According to GGA-PBE, Sc2HfCo (Cmcm, #63) has a density of 6.85 g/cc, a ΔE vs. competing phases of 27 meV per atom, an energy of cohesion of 5.12 eV atom⁻¹ and a total density of states (TDOS) at E_F of 0.97 per eV per atom. According to r²SCAN, Cs2RbKRu2O8 (P-3m1, #164) has a V/N of 21 A^3/atom. In the lab, Fe(OH)2 (P-3m1) shows a density of 3.4 g/cm³ (C6 type). According to r2SCAN+U+rVV10, Fe(OH)2 (P-3m1) has a density of 3.62 g/cc and a ΔE vs. competing phases of -21 meV per atom. According to r²SCAN, RbTaS3 (Cmc21) has a density of 4.11 g/cc, a ΔE vs. competing phases of -33 meV per atom and an energy of cohesion of 4.85 eV atom⁻¹. At the GGA-PBE level, Ca3Tm (P63/mmc) (remark: 4f levels left out) shows a computed band-gap energy of 0.0 eV. At the r²SCAN level, HfNbSnB (P-6m2, #187) shows a bulk modulus B of 142 GPa. At the r2SCAN+rVV10 level, PrMg2Au4 (I4/mmm, #139) shows a density of 11.78 g/cc, a ΔE vs. competing phases of -24 meV per atom and a total density of states (TDOS) at E_F of 0.43 per eV per atom. At the r2SCAN+rVV10 level, MnVF4 (Cmmm, #65) shows a density of 4.01 g/cc, a ΔE vs. competing phases of 4 meV per atom and an energy of cohesion of 4.97 eV atom⁻¹. At the r²SCAN level, MnFeB2 (Pmc2_1, #26) shows a V/N of 8 A^3/atom. According to r²SCAN, K3LiCr2O8 (P-3m1, #164) has a V/N of 15 A^3/atom. At the r²SCAN level, YPd5Au2 (P4/mmm) shows an ε_d of occupied Au states of -3.99 eV. At the r2SCAN+U level, WMoI2Br4 (Pmma) shows a magnetic moment per atom of 0.0 Bohr magnetons per atom. At the AFQMC on cohesion (against r2SCAN) level, PbCdTeO6 (P312) shows an auxiliary-field quantum Monte Carlo correction to the cohesive energy of 0.06 eV atom⁻¹. At the r2SCAN+rVV10 level, Zr3Te4 (R-3m) shows a ΔH_f of -1.0 eV atom⁻¹. According to r2SCAN+rVV10, LiMnP (Fddd) has a CBM effective mass of 0.96 m₀. According to r²SCAN, FeAsS (Fdd2) has a magnetic moment per atom of 0.0 Bohr magnetons per atom. According to r²SCAN, BaTa2O6 (P4/mmm, #123) has a ΔH_f of -3.2 eV atom⁻¹. At the r2SCAN+rVV10 level, Tl2AgFeF6 (Fm-3m, #225) shows a ΔH_f of -2.1 eV atom⁻¹. According to r2SCAN linear response, Ni4MnO5 (P6_3/mmc, #194) has a paramagnetic Curie temperature θ_p from linear-response theory of -792 K. In experiments on GaCl3 (phase not stated), the density is 2.47 g/cm³ (solid). According to r2SCAN+D4, GaCl3 (C2/m) has a density of 2.51 g/cc and a ΔE vs. competing phases of -154 meV per atom. At the HSE level, Ba3Ho2O6 (Cmcm) shows a ΔH_f of -3.1 eV atom⁻¹. At the HSE level, Y7Te8Br5 (Cm, #8) shows a computed band-gap energy of 1.5 eV. According to GGA-PBE, Tb2Ti2O5S2 (I4/mmm) has a ΔH_f of -2.9 eV atom⁻¹. According to HSE, LuAsO3 (R-3, #148) has a computed minimum direct energy gap of 5.04 eV. According to r2SCAN+D3, LiCl·6H2O (Fmm2, #42) has a magnetic moment per atom of 0.0 Bohr magnetons per atom. At the r2SCAN+rVV10 level, Ge2SeS (Pmn2_1, #31) shows a density of 4.75 g/cc, a ΔE vs. competing phases of 31 meV per atom and an energy of cohesion of 3.72 eV atom⁻¹. At the PBE0 level, RbBa2F5 (C2/c, #15) shows a PBE0 band gap of 7.98 eV. According to PET-MAD corrected by r2SCAN, by classical dynamics at 300 K, β-LaSc3(BO3)4 (R32) has a linear expansion coefficient α at room temperature from MD with a DFT-corrected force field of 5.7 ppm/°C. At the r2SCAN+rVV10 level, PrRh6B2C (I4/mmm, #139) shows a density of 10.00 g/cc and a total density of states (TDOS) at E_F of 0.945 per eV per atom. At the GGA-PBE level, CaFe3Ti4O12 (Im-3, #204) shows a V/N of 11 A^3/atom. When RbNiF3 (P63/mmc) is measured, the volume is 14.09 Å³/atom (diffraction). According to r2SCAN+U, hexagonal RbNiF3 has a V/N of 14 A^3/atom. According to r²SCAN, KNaBi2Ti4O12 (Amm2) has a magnetic moment per atom of 0.0 Bohr magnetons per atom.